With PET-OMat-S (machine-learned potential), we obtain for Pt3Pd2 in I4/mmm an energy of formation of -0.04 eV per atom. With MS0, we obtain for neutral Vac_Al (8-fold site) in Rh2NiAl3 in P4/mmm (24-atom cell) a density of states within about 0.4 eV of the Fermi level of 0.301 states/eV per atom. Calculations on the Cu8Ge (100) surface in I4/mmm (7.6 Å film) with LDA (remark: doubtful: it includes the strain energy of another functional's geometry) yield a surface energy of 1.80 J/m². Calculations on the YPd2Au8 (100) surface in C2/m (14.4 Å film) with MGGAC yield a work function of 4.66 eV. Calculations on GaAl2P3 in C2221 with PBEsol yield an energy of formation of -0.52 eV per atom. With MACE-MPA-0 (machine-learned potential), we obtain for the ordered In0.5Al0.5Se (100) surface in I4/mcm (4.1 Å film) a surface energy of 0.19 J/m². With r2SCAN, we obtain for the MgInBr3 (001) surface in Pnma (15.1 Å film) an ionization potential of 5.90 eV. With r2SCAN, we obtain for the Y3Sc2 (001) surface in C2/c (12.4 Å film) a mean distance to the nearest neighbour of 3.239 Å, a distance between the film's outermost nuclei of 11.18 Å and a shortest distance between two atoms of 3.040 Å. Calculations on S_P in WPO5 in C2/c (1 in 4) with PBEsol yield a substitution energy of 4.77 eV. With r2SCAN, we obtain for the PdCrO4 (010) surface in Cmmm (9.5 Å film) a surface energy of 1.13 J/m². Calculations on Pd_Ni in MoNiAl10 in R-3 (1 in 4) with r2SCAN+rVV10 yield a density of states within about 0.4 eV of the Fermi level of 0.471 states/eV per atom. With PBEsol, we obtain for Ti5NbRu6 in Immm (remark: without LO-TO splitting) a top optical phonon of 321 cm⁻¹. Calculations on the YZn2Ga2 (100) surface in P4/nmm (6.1 Å film) with SevenNet-0 (machine-learned potential) yield a surface energy of 0.91 J/m². Calculations on Sb_Se (site 2 of 4) in AgBSe2 in P1 (1 in 16) with r2SCAN (remark: doubtful: it includes the strain energy of another functional's geometry) yield a substitution energy of 2.39 eV. With r2SCAN, we obtain for a neutral Ir vacancy in ZrTiIr2Co2Zn2 in P-4m2 (32-atom cell, from the pure elements) a defect formation energy of 2.16 eV. In experiments on Sc2Se3 (Fddd), the band gap is 2.13 eV. Calculations on scandium(III) selenide in P21/m with HSE06 yield a computed band gap of 1.87 eV. As measured, C (P63/mmc) has a volume of 5.56 Å³/atom (diffraction). With PBEsol, we obtain for lonsdaleite (carbon) in P63/mmc a volume of 5.6 Å³ per atom. With r2SCAN+SOC, we obtain for Ta3NbPt8 in Immm (remark: doubtful: it includes the strain energy of another functional's geometry) an energy of formation of -0.77 eV per atom. Calculations on neutral N_As (next to 3 Ga and 1 In) in InGa5N4As2 in Cm (36-atom cell) with r2SCAN+D3(BJ)-ATM yield a density of states within about 0.4 eV of the Fermi level of 0.034 states/eV per atom. With HISS, we obtain for the (100) surface of BaZnTiSe4 in P4/nbm (4.1 Å film) a computed band gap of 3.22 eV. Experimentally, undoped TaNO (C2/m) has a band gap of 2.03 eV (powder, optical). Calculations on Pb_Ta (next to 4 N and 2 O) in gamma-TaNO (1 in 16) with PBEsol (remark: doubtful) yield a computed widest gap near the Fermi level of 1.829 eV. With r2SCAN, we obtain for Ca4AlGa3O10 in C2 a mean distance from Ga to its 4 nearest neighbours of 1.890 Å and a mean distance from Al to its 4 nearest neighbours of 1.884 Å. With r2SCAN+D3(BJ), we obtain for neutral Vac_O in NbOBrI2 in C2 (30-atom cell) a computed widest gap near the Fermi level of 0.967 eV and a computed gap between filled and empty levels of 0.000 eV. Calculations on the Ni3Cu (110) surface in P4/mmm (3.5 Å film) with vdW-DF-cx (remark: doubtful: it includes the strain energy of another functional's geometry) yield a surface energy of 2.81 J/m².